First-principles data

Crystal  Space group  System  Theory  Remark  Result  experiment
AlH3  R-3c  at 5 GPa  PBE  -  hole effective mass (harmonic mean over directions) 1.403 m_0  -
AuIn2  Fm-3m  -  PBE  without LO-TO splitting  highest-frequency Γ mode without LO–TO splitting 106 1/cm  -
B1 BaS  -  -  RPBE  -  calculated E_g (direct) 2.489 eV  smallest direct gap = 3.94 eV (NaCl structure, 2 K, at X)
HfSeTe  R3m  on the lattice of MoSeTe  PBE+D3(BJ)  -  mean nearest-neighbour distance 2.688 Å; ⟨d⟩ from the Hf site to its 6 NNs 2.737 Å  -
W₂CSi  Pmm2  -  r2SCAN  -  formation enthalpy 0.13 eV atom⁻¹  -
zinc-blende AlP  F4̄3m  -  PBEsol  -  calculated band-gap energy 1.45 eV  band gap = 2.45 eV (300 K, indirect absorption edge)
face-centered cubic Ba  -  -  PBEsol  -  bulk modulus 8 GPa  Ba (bcc, Im-3m): bulk modulus = 10.3 GPa (298 K, annealed)
MoTaW2  P4/mmm  -  PBEsol  -  lowest zone-centre optic mode frequency (negative when imaginary) 149.8 1/cm; ab-plane electron-phonon resistivity at room temperature 3.935 μΩ-cm; phonon-limited electrical resistivity ρ_c at room temperature 4.009 μΩ-cm; dimensionless electron–phonon coupling λ_el-ph 0.180; mean free path l_e of conduction electrons at room temperature 26.77 nm  -